First-principles data

compound; symmetry; system; method; remark; result; experiment
trigonal TiSi2NbC4; P3m1; -; optB88-vdW; -; DOS within ~0.4 eV of EF 0.277 states/eV per atom; -
AgAlTe2; I-42d; Ir substituting for Ag, 1 in 10; RS-DDH; -; "theoretical largest spacing between adjacent energy levels near the Fermi level 1.170 eV; theoretical energy gap between occupied and unoccupied states 1.170 eV"; undoped AgAlTe2 (I-42d): band gap 2.27 eV
orthorhombic TaNb2Mo2Si10; Fmmm; neutral Nb vacancy defect, 45-atom cell; r2SCAN; -; DOS within ~0.4 eV of EF 0.325 states/eV per atom; -
orthorhombic CsPbBr3; Pnma; -; HSE06; -; V/N 40 Å^3/atom; volume 39.83 Å³/atom (diffraction)
KMnF3; Pnma; Ni substituting for Mn, 1 in 8; PBEsol; "not the ground state; doubtful: the moment doesn't fit the electron count, so bands are partly filled on this k-mesh"; "net spin magnetisation per cell 36.63 μB; maximum spin magnetic moment on a single atom 4.317 μB"; -
tetragonal Sc3Pd2Ni; P4/mmm; Co at the Pd position, 1 in 8; r2SCAN+SOC; -; DOS within ~0.4 eV of EF 0.642 states/eV per atom; -
α-As2Te3; C2/m; -; SCAN; -; "theoretical largest spacing between adjacent energy levels near the Fermi level 0.539 eV; theoretical energy gap between occupied and unoccupied states 0.539 eV"; band gap 1.0 eV (298 K)
orthorhombic TaTiCo5Ru; Pmm2; -; HSE06; -; DOS within ~0.4 eV of EF 0.596 states/eV per atom; -
tetragonal Hf4MoPd3; P4/mmm; -; PET-OMAD-S (machine-learned potential); -; lowest Γ-point phonon frequency excluding acoustic modes (imaginary reported as negative) 48.87 cm⁻¹; -
cubic Co2AlSi; Fm-3m; -; PBEsol+DMFT; -; "largest paramagnetic-state d-shell local moment at long times 0.304 μB; maximum equal-time d-shell moment 1.322 μB"; -
rhombohedral AlB3N4; R3m; -; HSE06; -; formation energy per atom -1.1 eV atom⁻¹; -
hexagonal strontium oxychloride (Sr4OCl6); P6_3mc; -; PBEsol; -; "theoretical largest spacing between adjacent energy levels near the Fermi level 4.708 eV; theoretical energy gap between occupied and unoccupied states 4.708 eV"; -
tetragonal Cd2GeSiP4; I-4; Bi at the Cd position (site 2 of 2), 1 in 10; r2SCAN; -; energy of substitution 2.5 eV; -
tetragonal ordered Sr1.5Ca0.5Zn; P4mm; -; MACE-MPA-0 (machine-learned potential); -; bulk modulus K 21 GPa; -
hexagonal Hf2CSi; P6_3/mmc; -; PBEsol; -; "lattice parameter a 3.239 Å; c-axis lattice parameter 13.34 Å"; -
tetragonal Cd2Hg3Zn3S8; P-4; Mg at the Zn position (site 1 of 2), 1 in 6; LDA; doubtful: it includes the strain energy of another functional's geometry; energy of substitution -1.2 eV; -